First-principles data

PBEsol+D3 gives GeSiO4 [Cmmm, no. 65] (at p = 3 GPa) a theoretical band gap of 2.83 eV. hybrid DFT (HSE06) gives Ge5Si3 [P3m1] (remark: doubtful: the step to a band edge, which was taken from another method's bands, may not hold here) a theoretical band gap of 0.90 eV. PBE+D3 gives AgGaOTe [R3m, no. 160] a theoretical band gap of 0.00 eV. DFT (PBE) gives an isolated sheet of SbVS4 (same cell size and shape as SbVSe4) a theoretical band gap of 0.00 eV. HSE06@PBE predicts that Ruddlesden-Popper Sr2SnO4 [I4/mmm, no. 139] has a theoretical band gap of 4.53 eV. In experiments on Sr2SnO4 (Cmce), the optical gap is 4.6 eV (roughly, at an unstated temperature, by optical absorption). DFT (PBEsol) gives TiGeSi2N4O2 [P1] a theoretical band gap of 2.54 eV. AM05 gives Pt3NiGe2Si2 [Pm] (+1.6% biaxial strain in the (010) plane) a theoretical band gap of 0.00 eV. DFT-LDA gives Re2Si [P63/mmc, no. 194] (same cell size and shape as Fe2Si) a theoretical band gap of 0.00 eV.